Simulation summary

ScAl<sub>2</sub>N<sub>3</sub> in No. 38 by HSE06 hybrid DFT -> computed band gap 3.33 eV
Cu<sub>2</sub>GaAlO<sub>4</sub> in No. 164, (0001) in-plane biaxial strain of +1.6%, no out-of-plane cell relaxation by PBE0 -> computed band gap 3.08 eV [measured: unstrained CuAl0.5Ga0.5O2 (alloy, R-3m): band gap = 2.84 eV (optical absorption)]
SbGaO<sub>2</sub>Se in No. 99, (001) biaxial strain, ε = -0.75% by rMGGAC -> computed band gap 1.48 eV
Cu<sub>2</sub>InBi<sub>3</sub> in No. 38 by GGA-PBEsol -> computed band gap 0.00 eV